Q: What does HISS give for the (010) face of Al₂AsSb in #26 (14.4 Å film)?
A: The calculated energy gap is 1.54 eV.

Task: estimate the vdW-DF3-opt2 result for TiZrSe₄ in #10.
Answer: D(E) averaged from about 0.4 eV below to about 0.4 eV above EF 0.290 states/eV per atom

Q: What does LDA give for the Vac(Ga)× defect in AlGa₄In₃As₈ in #38 (32-atom cell, from the pure elements) (remark: doubtful: it includes the strain energy of another functional's geometry)?
A: The E_form is 3.23 eV.

Task: estimate the HSE06 result for the Vac(O)× defect in ZnMn₂O₆ in #162 (27-atom cell, from the pure elements) (remark: doubtful: it includes the strain energy of another functional's geometry).
Answer: E_form -0.94 eV

Q: What does PBEsol give for CoV₂MnMo₂ in #12?
A: The D(E) averaged from about 0.4 eV below to about 0.4 eV above EF is 1.278 states/eV per atom, the GH is 97.30 GPa, the VRH-averaged elastic modulus E is 259.7 GPa, the highest Gamma-point phonon wavenumber of the calculated cell is 400.3 1/cm, the Mo₂Mn₃Co–Mo₂V₃Co mixing energy (R-3m endmembers as reference) is -31.48 meV atom⁻¹ and the Poisson's ratio (Hill) is 0.335.

Task: estimate the BEEF-vdW result for the (010) face of Ru₂Ag₃LiO₆ in #12 (13.3 Å film) (remark: doubtful: the cells may be in different spin or electronic states, so their differences needn't come from the stated change).
Answer: net magnetic moment μ 0.19 Bohr magnetons per atom

Q: What does PBEsol give for sodium monouranate in #55?
A: The length of lattice vector a is 5.687 angstrom, the cell length b is 9.756 angstrom and the c lattice constant is 3.494 angstrom.
Experimentally, Na2UO4 (Pbam) has a = 9.762, b = 5.729, c = 3.496 Å (295 K, on the paper's own axes).

Q: What does r2SCAN give for the (001) face of CrNaF₆ in #225 (8.1 Å film)?
A: The electron affinity χ is 7.63 eV.

Q: What does OFR2 give for the In(Sb)× defect (site 3 of 3) in Ga₂In₂PSb₃ in #156 (32-atom cell, from the pure elements) (remark: doubtful: it includes the strain energy of another functional's geometry)?
A: The E_form is 1.07 eV.

Task: estimate the LDA result for AlYMg in #194.
Answer: D(E) averaged from about 0.2 eV below to about 0.2 eV above EF 0.340 states/eV per atom

Q: What does r2SCAN give for V4CoOs3 in Im-3m (remark: doubtful)?
A: The vt (polycrystal) is 3.231 km/s and the ΘD (elastic) is 452.7 K.

Q: What does r2SCAN give for a neutral Zr vacancy (site 5 of 5) in HfZr5NbN7 in R3m (42-atom cell)?
A: The D(E) averaged from about 0.4 eV below to about 0.4 eV above EF is 0.315 states/eV per atom.

Q: What does r2SCAN give for the Sn(Pb) defect (site 3 of 3) in TiHf₃Pb₄O₁₂ in #6 (1 in 8)?
A: The substitution energy is 0.35 eV.

Task: estimate the r2SCAN result for the Vac(W)× defect in Al₂WTi₃ in #123 (24-atom cell).
Answer: D(E) averaged from about 0.4 eV below to about 0.4 eV above EF 0.756 states/eV per atom

Q: What does PBEsol give for a thin film exposing the (110) face of RuBa₂NaO₆ (about 12 Å thick)?
A: The length of lattice vector a is 5.789 angstrom, the cell length b is 8.186 angstrom, the average nearest-neighbor distance is 2.072 angstrom and the thickness t measured between outermost atomic centres is 10.94 angstrom.

Task: estimate the r2SCAN+rVV10 result for the Br(Pb) defect (site 2 of 2) in red lead in #55 (1 in 12) (remark: doubtful: it includes the strain energy of another functional's geometry).
Answer: substitution energy 3.46 eV